Calculations on the (112̄0) face of Cu₂SnBi (P6̄m2) (film 4.2 angstroms in thickness) with PBE+D3 (remark: doubtful: it includes the strain energy of another functional's geometry) yield an E_surf of 0.9 J/m^2. Calculations on the (1 1 0) face of AlN (F4̄3m) (film 15.5 angstroms in thickness) with r2SCAN+D3(BJ) yield an E_vac − E_CBM of 2.5 eV. As measured, AlN (P63mc) has an electron affinity of 1.9 eV. With DFT-PBEsol, we obtain for the (112̄0) face of WC-type NbN (P6̄m2) (film 8.8 angstroms in thickness) an E_surf of 3.2 J/m^2. With SevenNet-l3i5 (machine-learned potential), we obtain for the (100) surface of ε-Ti2N (P42/mnm) (9.9 Å film) an E_surf of 1.9 J/m^2. Calculations on the (1 1 0) face of FeAl (Pm3̄m) (film 10.2 angstroms in thickness) with DFT-PBEsol (remark: doubtful: it includes the strain energy of another functional's geometry) yield an E_surf of 2.3 J/m^2. With PBE+D3(BJ), we obtain for Sb₄S₃SeTe₂ (Pm) an atomic volume of 27 Å³/atom. With DFT-PBE, we obtain for α-ZrSi an atomic volume of 18 Å³/atom. Experimentally, it has a volume of 17.41 Å³/atom (diffraction). Calculations on the (0 1 0) face of SiO₂ (Cc) (film 4.4 angstroms in thickness) with BLYP+D3(BJ) yield an E_vac − E_CBM of 2.4 eV. In experiments on SiO2 (amorphous), the electron affinity is 0.9 eV (300 K, approximate). With PBE+D3(BJ), we obtain for Bi substituting for Sn in TiSnSe4 (P2/m) (1 in 4) a substitution energy E_sub of 0.4 eV. With DFT-PBE, we obtain for a neutral Si vacancy (next to 3 Co, 1 Ni and 6 Si) in TiCoNiSi6 (P3m1) (36-atom cell) a density of electronic states g(E) within roughly 0.4 eV on either side of the Fermi level of 0.357 states/eV per atom. Calculations on neutral Cd_Se in CdAl₂Se₄ (Fd3̄m) (28 atoms/cell) with DFT-PBEsol yield an average nearest-neighbor outward relaxation at the defect site of 0.155 Å and a largest atomic shift in the host crystal of 0.232 Å. Calculations on Sb_Mo (site 1 of 3) in WMo₃S₄Se₄ (P3m1) (1-in-9 replacement) with PET-OMat-S+D3(BJ) (machine-learned potential) yield a substitution energy E_sub of 4.7 eV.